Computed values

According to vdW-DF, H4MnPO5F (space group P-1) has a maximum site-projected spin moment of 4.569 μ_B.
At the M05-2X level, Ga at the Hg position in MgHgZn$_{2}$Te$_{4}$ (space group No. 82) (1 in every 4 substituted) shows a maximum site-projected spin moment of 0.241 μ_B.
According to r2SCAN+rVV10, ZnRhF6 (space group R-3) has a maximum site-projected spin moment of 0.640 μ_B.
According to HISS, the (0 0 1) surface of Mo$_{4}$AlS$_{8}$ (space group No. 119) (film thickness 9.7 Å) (remark: doubtful: the cells may be in different spin or electronic states, so their differences needn't come from the stated change) has a maximum site-projected spin moment of 0.642 μ_B.
According to DFT (LDA), CuZrI$_{6}$ (space group No. 5) (remark: doubtful: the moment doesn't fit the electron count, so bands are partly filled on this k-mesh) has a maximum site-projected spin moment of 0.237 μ_B.
At the r2SCAN+rVV10 level, the (100) surface of SrCuNiF6 (space group C2) (10.8 Å film) shows a maximum site-projected spin moment of 1.751 μ_B.
At the DFT-HSE06 level, RbEuS$_{2}$ (space group No. 166) shows a maximum site-projected spin moment of 6.131 μ_B.
At the DFT-r2SCAN level, the (001) surface of GdRuO4 (space group P21/c) (3.6 Å film) (remark: not the ground state) shows a maximum site-projected spin moment of 6.756 μ_B.
At the r2SCAN+rVV10 level, K$_{2}$FeO$_{6}$I (space group No. 225) (remark: not the ground state) shows a maximum site-projected spin moment of 4.041 μ_B.
According to r2SCAN+rVV10, Cs$_{6}$Fe$_{2}$O$_{5}$ (space group No. 8) has a maximum site-projected spin moment of 3.424 μ_B.
At the DFT-r2SCAN level, Si substituting for O (6-fold site) in KNbO3 (space group Amm2) (1 in 18) (remark: doubtful: differences from other cells or methods may come from unequal k-meshes, smearings or other settings) shows a maximum site-projected spin moment of 0.711 μ_B.
According to r2SCAN+rVV10, MnF$_{2}$ (manganous fluoride) (space group No. 60) has a maximum site-projected spin moment of 4.405 μ_B. When MnF2 (P42/mnm) is measured, the ordered moment is 5.12 μB (for Mn, neutron powder diffraction).